[DFT (PBE)] AgAuIn2Sn6 (C2): calculated energy gap = 0.00 eV
[DFT (PBEsol)] alpha-O5SV (P4/n), moments aligned ferromagnetically: highest spin moment of any atom = 0.972 Bohr magnetons
[DFT (PBEsol)] ErTe2Tl (R-3m): volume per atom = 32.5 Å³/atom
[HSE06@PBE] CdK4P2 (R-3m), +0.8% [11-20] uniaxial strain: calculated energy gap = 1.44 eV
[PET-OMAD-S (machine-learned potential)] Ge4SiSn (C2) (remark: without LO-TO splitting): maximum zone-center phonon frequency (no LO-TO splitting) = 357 1/cm
[DFT (PBEsol)] GeSi3O8 (C2/m), +2% biaxial strain in the (100) plane: static relative permittivity = 12.1
[MACE-MPA-0 (machine-learned potential)] AgCo (P-6m2), -1% (11-20) biaxial strain: strain energy per atom = 1.727 meV atom⁻¹, mean biaxial stress (tension positive) = -1.863 GPa
[r2SCAN meta-GGA] L12 TaIr3 (Pm-3m), +0.75% biaxial strain in the (001) plane: density of electronic states g(E) within roughly 0.2 eV on either side of the Fermi level = 0.318 states/eV per atom, mean Fermi speed = 6.547 10⁵ m/s, strain energy per atom = 3.115 meV atom⁻¹, mean biaxial stress (tension positive) = 4.449 GPa
[DFT (PBE)] carbon dioxide (P6222): ΔE relative to P41212 = 235.8 meV atom⁻¹
[SCAN] ordered In0.5Ga0.5As (Pmn21): volume per atom = 25.4 Å³/atom
[MACE-MPA-0 (machine-learned potential)] zinc silicon nitride (P3m1), pressurized to 3 GPa (remark: without LO-TO splitting): maximum zone-center phonon frequency (no LO-TO splitting) = 979 1/cm
[MACE-MPA-0 (machine-learned potential)] HfO6SnSr2 (Fm-3m), pressurized to 6 GPa: lowest zone-center optical phonon frequency (negative if imaginary) = -174.4 1/cm
[DFT (PBE)] InSn (P63/mmc): formation energy = 0.10 eV atom⁻¹
[r2SCAN meta-GGA] MoPt2-type Pt2V (Immm): volume per atom = 14.4 Å³/atom; vs experimental value: volume = 14.39 Å³/atom (diffraction)
[SevenNet-0 (machine-learned potential)] N5NbZr4 (Immm): formation energy = -1.56 eV atom⁻¹
[DFT (PBE)] AlAsGaN (Pmm2), under +3.6% shear between [001] and [100]: density of electronic states g(E) within roughly 0.2 eV on either side of the Fermi level = 0.165 states/eV per atom, mean Fermi speed = 4.736 10⁵ m/s, strain energy per atom = 4.701 meV atom⁻¹, stress in shear = 2.526 GPa